DFT results

[r2SCANh] Al8Ga7BiAg16S32 (I-4): net magnetization = 0.00 Bohr magnetons per atom
[r2SCAN meta-GGA] Mn9Co7 (Pm-3m): density = 7.96 g/cm³, formation energy with respect to competing phases = 56 meV/atom, E_coh = 4.03 eV atom⁻¹, D(EF) = 0.62 per eV per atom
[r2SCAN meta-GGA] Zr2Fe3Ge (P63/mmc), (10-11) surface: E_vac − EF = 3.49 eV
[r2SCAN meta-GGA] Zr3GeO (Cmcm): shear modulus G = 83 GPa, Young's modulus of elasticity = 212 GPa
[RPBE] Rh5V2Ge(201) slab (Pbam): DFT-RPBE adsorption energy E_ads of H = -0.61 eV, DFT-RPBE adsorption energy E_ads of N = -0.60 eV, RPBE adsorption energy difference E_ads(H) − E_ads(N) = -0.009 eV
[r2SCAN meta-GGA] Al4Ta2Sc (I4/mmm): net magnetization = 0.00 Bohr magnetons per atom
[the study of a defect (r2SCAN, against HSE06's band edges, with one trapped carrier's self-interaction removed)] ZnCd4S5 (R3m), K atom occupying a Cd lattice site (K_Cd): mid-gap defect formation energy in the most favourable chemical-potential limit = 1.71 eV
[r2SCAN meta-GGA] VTiO3(01-12) slab (R-3): molecular CO2 adsorption energy (DFT, r2SCAN) = -0.55 eV
[r2SCAN+rVV10] Zn2CdTe3 (Imm2), neutral vacant Cd site (Va_Cd): net moment change per monovacancy (ΔM_vac) = 0.00 μ_B
[r2SCAN meta-GGA] NaCaBN2 (I-4m2): density = 1.92 g/cm³, formation energy with respect to competing phases = 65 meV/atom, E_coh = 4.81 eV atom⁻¹
[G0W0 from r2SCAN] SrGeSe2 (Pmc21), start: r²SCAN: minimum direct band gap Eg (G0W0 on r2SCAN) = 1.35 eV, offset of the smallest direct gap above the band gap in G0W0 starting from r2SCAN = 0.03 eV
[r2SCAN meta-GGA] Au3Pd (I4/mmm), face: (1 1 2) (remark: on (112)): zero-charge potential computed with the r²SCAN functional = 0.57 V, r²SCAN electrical double-layer capacitance = 13.5 μF/cm²
[HSE06 hybrid DFT] Sc4Ti3O12 (P-1): computed minimum direct band gap = 4.53 eV
[r2SCAN+rVV10] NiCaRa (P21/m): B0 = 16 GPa
[r2SCAN meta-GGA] Mg15OsSi16O48 (Cm), (110) surface (remark: may be polar): surface energy per unit area = 1.15 J/m²
[r2SCAN meta-GGA] Ir4Cu3CaO12 (Im-3): shear modulus G = 77 GPa, Young's modulus of elasticity = 209 GPa
[r2SCAN meta-GGA] Zn7FeTa8O28 (P1): formation enthalpy = -2.57 eV atom⁻¹
[r2SCAN meta-GGA] corundum-type Tl2O3(11-26) slab: surface energy per unit area = 0.90 J/m²
[r2SCAN, against HSE06's band edges] GaO (Imm2), native Ga interstitial (Ga_i): donor energy level below the bottom of the conduction band = 0.30 eV, depth of the defect's deepest level from the nearer band edge = 0.30 eV
[r2SCAN meta-GGA] antifluorite SnMg2 (Fm-3m): cell volume per atom = 25.6 Å3/atom; vs measured: volume 25.80 Å³/atom (diffraction)
[DD-RSH-CAM] TiC2O6 (P21/c): computed Eg = 5.33 eV
[r2SCAN+rVV10] Cu2ZnSiTe2Se2 (C2), (001) surface: surface energy per unit area = 0.56 J/m²
[r2SCAN meta-GGA] HfTbON (R3m): B0 = 190 GPa
[r2SCAN meta-GGA] Ce2O2Se(01-11) slab (P-3m1): surface energy per unit area = 0.59 J/m²
[r2SCAN+rVV10] hexagonal Mn5Si3 (P63/mcm): elongation of the equilibrium morphology = 1, flatness of the equilibrium crystal habit = 1.17, area fraction of the dominant facet family in the Wulff shape = 38 %, surface energy weighted by Wulff facet area fractions = 2.191 J/m², ΔEf (5 nm particle) = -0.192 eV atom⁻¹, sphericity (Wulff construction) = 0.98
[r2SCAN meta-GGA] PtHoGe (Pnma): density = 12.55 g/cm³, formation energy with respect to competing phases = 5 meV/atom, D(EF) = 0.38 per eV per atom
[HSE06, as a correction to r2SCAN+rVV10] SnGa4Sb2Se(100) slab (I-42m) (remark: about 0.4 eV more on a face of like energy): IP_HSE06 = 4.43 eV, EA (HSE06) = 3.77 eV
[DFT (PBEsol)] InHf3N(010) slab (Cmcm): surface energy per unit area = 1.88 J/m²
[G0W0 from r2SCAN] ScY2N3 (P-3m1), start: r²SCAN: minimum direct band gap Eg (G0W0 on r2SCAN) = 1.71 eV, offset of the smallest direct gap above the band gap in G0W0 starting from r2SCAN = 0.62 eV
[r2SCAN+rVV10] Co2BiO6(2-1-12) slab (P-31m): E_vac − EF = 6.60 eV
[r2SCAN meta-GGA] Sn3Fe2Mn (Cmmm), O in an interstitial position (O_i): excess volume of the cell with one added O atom over the pristine cell = 10.4 Å3, M_tot(host cell + one O atom) − M_tot(host cell) = 1.26 μ_B
[r2SCAN meta-GGA] TiScB4 (P6/mmm): shear modulus G = 240 GPa, Young's modulus of elasticity = 530 GPa